When rhombohedral Sn3Ni2Cu4Sb3 [No. 155] (+3% biaxial strain in the (11-20) plane) is calculated with PET-OMat-S (machine-learned potential), the lowest zone-center optical phonon frequency (negative if imaginary) is 63.75 cm-1.

When w-aluminum nitride (+2.25% shear strain between [0001] and [11-20]) is calculated with B3LYP, the calculated energy gap is 6.19 eV. When unstrained AlN (adamantine, P63mc) is measured, the band gap is 6.2 eV (300 K).

When tetragonal RuCs2ClBr5 [No. 107] is calculated with optB88-vdW, the D(E) averaged from about 0.2 eV below to about 0.2 eV above E_F is 0.710 states/eV per atom, the spin polarization near the Fermi level is -99.93 % and the largest local spin magnetic moment μ_spin is 1.386 μB.

We ran HLE17 on rhombohedral CoInF6 [No. 148] and found that its magnetization M is 0.50 μB per atom.

We ran PET-OMAD-S (machine-learned potential) on hexagonal SnZrScC [No. 187] and found that its lowest zone-center optical phonon frequency (negative if imaginary) is 55.85 cm-1.

We ran rVV10 on monoclinic Si2S3O [No. 5] (remark: doubtful: it includes the strain energy of another functional's geometry) and found that its E_mix (ref. SiS2 and SiO2, both I-42d) is 68.05 meV atom⁻¹.

We ran PBEsol on LaAu2ZnCd [F222] and found that its volume is 21.5 A^3/atom.

We ran vdW-DF-cx on TaPd2 [Immm] (-1.5% biaxial strain in the (100) plane) and found that its volume is 15.2 A^3/atom. Experiment gives unstrained TaPd2 (Immm) a volume of 15.36 Å³/atom (diffraction).